Simulation summary

According to HISS+SOC, 2Ha-TaSe2 (ε_[11-20] = -1%, uniaxial) has a calculated E_gap of 0.00 eV. Experiment gives unstrained TaSe2 (P63/mmc) a band gap of 0 eV (a metal, no gap).
According to HSE06 hybrid DFT, Ba2OTe (P4/nmm) (biaxially strained by -1% in the (001) plane) has a calculated E_gap of 2.64 eV. As measured, unstrained Ba2OTe (P4/nmm) has a band gap of 2.93 eV (single crystal, optical absorption edge).
At the HSE12s level, MoAl5 intermetallic (P321) shows a calculated E_gap of 0.00 eV.
According to HSE06@PBE, MgZnMo2O8 (magnesium zinc molybdenum oxide) (P2) has a calculated E_gap of 4.21 eV.
At the DD-r2SCANH level, CaMnTeSO8 (P3m1) shows a calculated E_gap of 4.69 eV.
At the DD-PBE0 level, GaAl2P3 (gallium aluminum phosphide) (Cc) shows a calculated E_gap of 2.20 eV.
According to PBEsol+DMFT, CoNi4Cu3 intermetallic (Cmm2) has a calculated E_gap of 0.00 eV.
At the HSE06+D3 level, CTe2 (P4_2/mnm) shows a calculated E_gap of 1.66 eV.